CsSbP2O8 (P-3)
functional: PBEsol
frequency of the lowest Γ-point optical mode (negative values denote imaginary frequencies): 53.25 cm⁻¹
mean electronic dielectric constant ε∞: 2.826
isotropically averaged refractive index n(λ → ∞): 1.681
birefringence Δn (ne − no): 0.003

In2Ga4P3As3 (P3m1)
functional: PET-OMat-S (machine-learned potential)
bulk modulus B: 60 GPa

BiInNi2 (#31), uniaxial [010] strain of +3.6%
functional: r2SCAN
D(E) averaged from about 0.2 eV below to about 0.2 eV above EF: 0.574 states/eV per atom

ordered GaTe0.25Se0.75 (#156), +2.25% strain along [11-20], no Poisson relaxation
functional: rev-vdW-DF2
remark: doubtful: the gap is so narrow that the bands may be crossed or inverted
theoretical Eg^dir: 0.118 eV

FeIr (#166)
functional: PBE
largest atomic spin magnetic moment: 2.483 Bohr magnetons

BiKO6Ti2 (#38)
functional: SevenNet-l3i5 (machine-learned potential)
ΔHf: -2.44 eV atom⁻¹

HfMoSi6Ti (#3)
functional: PET-MAD-S 1.6 (machine-learned potential)
bulk modulus B: 153 GPa

ZrSiC2 (P3m1)
functional: PET-OMAD-S (machine-learned potential)
elastic tensor component C44: 20.15 GPa
VRH Poisson's ratio: 0.353

CHf5N4 (#166)
functional: PET-MAD-S 1.6 (machine-learned potential)
elastic tensor component C44: 179.4 GPa
VRH Poisson's ratio: 0.238
longitudinal acoustic velocity (polycrystalline average): 5.542 km s⁻¹
vt (polycrystal): 3.250 km s⁻¹
ΘD (elastic): 470.9 K

GaBP2 (P-3m1)
functional: r2SCAN
V/N: 14.5 A^3/atom

N2OSiZr (#9), at the lattice parameters of GeSiN2O
functional: PBEsol
frequency of the lowest Γ-point optical mode (negative values denote imaginary frequencies): 119.3 cm⁻¹

Ge2Ni3RuSi2 (#6), biaxially strained by -3% in the (001) plane
functional: revTPSS
D(E) averaged from about 0.2 eV below to about 0.2 eV above EF: 0.224 states/eV per atom
elastic strain energy: 23.08 meV atom⁻¹
mean in-plane stress (negative in compression): -9.786 GPa

PtCu3 (Pm-3m)
functional: revPBE
D(E) averaged from about 0.2 eV below to about 0.2 eV above EF: 0.414 states/eV per atom

Al5As3P3Sb (#8)
functional: PET-MAD-S 1.6 (machine-learned potential)
bulk modulus B: 64 GPa

Zn4SnSiO8 (I-4), -1.5% biaxial strain in the (110) plane, other dimensions held
functional: rigid-ion Morse (force field)
frequency of the lowest Γ-point optical mode (negative values denote imaginary frequencies): 88.54 cm⁻¹

rutile O2Sn, uniaxial [001] strain of +0.75%
functional: revPBE
V/N: 13.2 A^3/atom
expt.: unstrained O2Sn (P42/mnm): volume = 11.91 Å³/atom (diffraction)

SrLa2SnO6 (P21/c)
functional: SevenNet-0 (machine-learned potential)
bulk modulus B: 83 GPa

ReSTe (#187)
functional: r2SCAN+D3(BJ)
V/N: 21.2 A^3/atom
expt.: ReSTe (F-43m): volume = 21.19 Å³/atom (diffraction)

Hf3TiS8 (P-4m2)
functional: WC
electron effective mass: 0.16 mₑ

HgBi2O6 (P42/mnm)
functional: PBE
ρ_calc: 8.835 g/cm^3
⟨dNN⟩: 2.177 Å
lattice constant a: 5.051 Å
lattice constant c: 10.53 Å
mean Hg-site bond distance (CN = 6): 2.296 Å

Sc2PBr (P4/mmm), at 12 GPa
functional: RPBE
V/N: 17.1 A^3/atom

cubic CdS (#216), uniaxial [111] strain of +2%
functional: MS2
remark: without LO-TO splitting
highest optical phonon frequency at Γ: 230 cm⁻¹
expt.: CdS (F-43m): highest zone-centre phonon = 246 cm⁻¹ (film, 4.1 nm, 100 K, in situ resonant Raman)

N2OSiTi (#9), uniaxial [001] strain of -1%
functional: PBEsol
remark: without LO-TO splitting
highest optical phonon frequency at Γ: 948 cm⁻¹

GaO6Sr2Ta (#87), uniaxial [001] strain of -2%
functional: HSE06@PBE
theoretical E_gap: 6.03 eV

Zr3S2Se4 (P-3m1)
functional: PBE+D3(BJ)
ΔHf: -1.45 eV atom⁻¹

trigonal Te (P3121)
functional: CHGNet 0.3.0+D3(BJ) (machine-learned potential)
V/N: 33.6 A^3/atom
expt.: volume = 33.94 Å³/atom (diffraction)

AlCu2InTe4 (#82)
functional: r2SCAN
ρ_calc: 5.611 g/cm^3
⟨dNN⟩: 2.619 Å
lattice constant a: 6.138 Å
lattice constant c: 12.24 Å
mean Cu-site bond distance (CN = 4): 2.587 Å

InN6Sc5 (#164)
functional: MACE-MPA-0 (machine-learned potential)
elastic tensor component C44: 115.8 GPa

HfO6Pb2Zr (#160)
functional: MACE-MPA-0 (machine-learned potential)
V/N: 15.0 A^3/atom

NbSi8W3 (#12)
functional: PET-OMat-S (machine-learned potential)
V/N: 13.9 A^3/atom

BrLiO4, two-dimensional structure
functional: PBEsol
⟨dNN⟩: 1.703 Å
out-of-plane distance between the outermost atoms: 1.903 Å
lattice constant a: 4.408 Å
mean Br-site bond distance (CN = 4): 1.640 Å

Fe7Ni (C2/m), +1.6% uniaxial strain along [100], other dimensions held
functional: PBE
D(E) averaged from about 0.2 eV below to about 0.2 eV above EF: 0.856 states/eV per atom
spin polarisation of the electronic states near the Fermi level: -7.12 %
largest atomic spin magnetic moment: 2.552 Bohr magnetons
elastic strain energy: 2.352 meV atom⁻¹
uniaxial stress σ (positive in tension): 4.596 GPa